How well do first-principles methods describe PrZn2Al2 (I4/mmm)?

Volume
- expt.: 19.64 Å³/atom (diffraction)
- calculated, r2SCAN: 19.22 Å³/atom